First-principles data

In the lab, ULi2O4 (Pnma) shows a volume of 11.73 Å³/atom (diffraction). PBEsol predicts that ULi2O4 in I4/mmm has an atomic volume of 14 Å3/atom. r2SCAN+D3(BJ) predicts that Ga6Se5S in P3m1 (at p = 6 GPa) has an atomic volume of 21 Å3/atom. PET-OMAD-S (machine-learned potential) gives ordered Mg0.2Cd0.8S0.2Se0.8 in R3m an atomic volume of 27 Å3/atom. HSE06 gives MgGeP2 in I-42d (biaxially strained by +2% in the (100) plane) an atomic volume of 22 Å3/atom. r2SCAN+SOC predicts that BaPtSn3 in I4mm has an atomic volume of 27 Å3/atom. LDA predicts that SnMnCu2TeSe3 in Cm has an atomic volume of 24 Å3/atom. r2SCAN+rVV10 gives Cs4Li4PoTe3 in I4mm an atomic volume of 35 Å3/atom. MS1 predicts that ordered In0.5Al0.5P0.5Sb0.5 in Pmc2_1 has an atomic volume of 27 Å3/atom. Measurements on AuTi (Pm-3m) find a volume of 17.23 Å³/atom (diffraction). MACE-MPA-0 (machine-learned potential) predicts that B11 AuTi in P4/nmm has an atomic volume of 17 Å3/atom. SCAN gives ordered YSc0.5In0.5N2 in P4mm an atomic volume of 13 Å3/atom. In the lab, Pd (Fm-3m) shows a volume of 14.71 Å³/atom (diffraction). LAK gives Pd an atomic volume of 16 Å3/atom. LDA predicts that PtSrBa in I4mm has an atomic volume of 33 Å3/atom.